| formula | symmetry | system | experimental value | functional | remark | result |
|---|---|---|---|---|---|---|
| orthorhombic ruthenium diboride | - | substitutional Ti on the Ru site, 1 in 8 | - | r2SCAN meta-GGA | - | unit-cell parameter a 2.886 Å; b lattice parameter 4.609 Å; length of lattice vector c 4.057 Å; average of the 8 shortest interatomic distances from the doping site 2.227 Å; change in average atomic volume 0.197 % |
| Nb2MoRu | Fm-3m, #225 | - | - | r2SCAN meta-GGA | - | unit-cell parameter a 6.373 Å |
| Sr2PdNi3Ge4 | C222, #21 | substitutional Ga on the Ge site (site 1 of 3), 1 in 12 | - | DFT (PBEsol) | - | unit-cell parameter a 5.941 Å; b lattice parameter 5.950 Å; length of lattice vector c 9.842 Å; average of the 4 shortest interatomic distances from the doping site 2.449 Å; change in average atomic volume 0.035 % |
| InAl2P2Sb | P3m1 | - | - | r2SCAN meta-GGA | - | unit-cell parameter a 4.098 Å; length of lattice vector c 10.24 Å |
| MgBeSe2 | I-42d, #122 | - | - | HSE06 hybrid DFT | - | unit-cell parameter a 5.633 Å; length of lattice vector c 10.68 Å; density ρ 3.749 g/cm³; mean NN distance 2.329 Å; shortest interatomic distance 2.251 Å |
| Y2Ir4GaGe3 | P-4m2, #115 | - | - | r2SCAN meta-GGA | - | unit-cell parameter a 4.163 Å; length of lattice vector c 10.22 Å |
| MoRuCoSi3 | R3m, #160 | - | - | r2SCAN meta-GGA | - | unit-cell parameter a 3.891 Å; length of lattice vector c 39.76 Å |
| K2HgSnSe4 | I-42m, #121 | - | a = 8.068, c = 6.95 Å (diffraction) | r2SCAN meta-GGA | - | unit-cell parameter a 8.120 Å; length of lattice vector c 7.053 Å |
| BeO | Pm-3n | Cl substituting for O, 1 in 24 | - | r2SCAN meta-GGA | - | unit-cell parameter a 4.706 Å; average of the 4 shortest interatomic distances from the doping site 2.034 Å; change in average atomic volume 4.218 % |
| Ru4GeSi3 | P4/mmm | - | - | r2SCAN meta-GGA | - | unit-cell parameter a 2.935 Å; length of lattice vector c 11.78 Å; density ρ 9.180 g/cm³; mean NN distance 2.534 Å; shortest interatomic distance 2.521 Å |
| Hf2Ta3Nb2C7 | R-3m | Si substituting for C (next to 3 Nb and 3 Ta), 4.76% Si | - | r2SCAN meta-GGA | - | unit-cell parameter a 3.217 Å; length of lattice vector c 55.19 Å; average of the 6 shortest interatomic distances from the doping site 2.440 Å; change in average atomic volume 2.357 % |
| SrMgPt2Zn | I-4m2 | La substituting for Sr, 1 in 5 | - | r2SCAN meta-GGA | - | unit-cell parameter a 4.162 Å; length of lattice vector c 11.78 Å; average of the 16 shortest interatomic distances from the doping site 3.408 Å; change in average atomic volume -0.298 % |
| Ga3Al3N5P | Cm, #8 | - | - | r2SCAN meta-GGA | - | unit-cell parameter a 12.13 Å; b lattice parameter 3.257 Å; length of lattice vector c 7.713 Å |
| Cs2Ge3Te5 | C2/m | - | - | r2SCAN meta-GGA | - | unit-cell parameter a 17.77 Å; b lattice parameter 4.375 Å; length of lattice vector c 11.33 Å |
| chromium gallium carbide MAX phase | - | substitutional Be on the Cr site, 1 in 16 | - | r2SCAN meta-GGA | doubtful | unit-cell parameter a 2.875 Å; length of lattice vector c 12.60 Å; average of the 3 shortest interatomic distances from the doping site 1.838 Å; change in average atomic volume 3.604 % |
| TiWCoPt | Pmmm, #47 | substitutional Ta on the Ti site, 1 in 8 | - | r2SCAN meta-GGA | - | unit-cell parameter a 3.690 Å; b lattice parameter 3.874 Å; length of lattice vector c 3.937 Å; average of the 12 shortest interatomic distances from the doping site 2.727 Å; change in average atomic volume 0.545 % |
| Sr2ScSbO6 | I4/m | - | - | r2SCAN meta-GGA | - | unit-cell parameter a 5.662 Å; length of lattice vector c 8.126 Å |
| AgAlSiTe4 | I-4 | - | - | r2SCAN meta-GGA | - | unit-cell parameter a 6.167 Å; length of lattice vector c 11.46 Å |
| 6H-zinc(II) sulfide | - | - | a = 3.82, c = 18.71 Å (6H) | r2SCAN meta-GGA | - | unit-cell parameter a 3.810 Å; length of lattice vector c 18.69 Å |
| Zr3S4Te2 | P3m1, #156 | - | - | r²SCAN+D3(BJ) | - | unit-cell parameter a 3.764 Å; length of lattice vector c 18.59 Å |
| Zr3Pt5 | P4/mmm | Na substituting for Zr (14-fold site), 1 in 12 | - | r2SCAN meta-GGA | - | unit-cell parameter a 3.487 Å; length of lattice vector c 11.68 Å; average of the 14 shortest interatomic distances from the doping site 3.108 Å; change in average atomic volume -0.210 % |
| Nb6PtAl | Pm-3, #200 | substitutional Ge on the Al site, 1 in 4 | - | r2SCAN meta-GGA | - | unit-cell parameter a 5.172 Å; average of the 12 shortest interatomic distances from the doping site 2.864 Å; change in average atomic volume -0.209 % |
| VIr2Zn | P4/mmm, #123 | - | - | r2SCAN meta-GGA | - | unit-cell parameter a 2.826 Å; length of lattice vector c 6.851 Å; density ρ 15.20 g/cm³; mean NN distance 2.613 Å; shortest interatomic distance 2.594 Å |
| Ag3Te2 | P-421m, #113 | - | - | DFT (PBEsol) | - | unit-cell parameter a 6.989 Å; length of lattice vector c 5.117 Å; density ρ 7.692 g/cm³; mean NN distance 2.792 Å; shortest interatomic distance 2.775 Å |